Computed values

ordered PbHf0.5Ti0.5O3 in No. 107 (P = 5 GPa) was studied in DFT-PBEsol, where its atomic volume equals 12.7 A^3/atom.
Within MACE-MPA-0 (machine-learned potential), NbWTaSi6 in No. 42 is found to have an atomic volume of 14.1 A^3/atom.
Within DFT-PBE, MnFe3 in C2/m is found to have an atomic volume of 10.9 A^3/atom.
Within DFT (LDA), Mn5Si3 in No. 193 is found to have an atomic volume of 10.5 A^3/atom. Measurements on it find a volume of 12.44 Å³/atom (diffraction).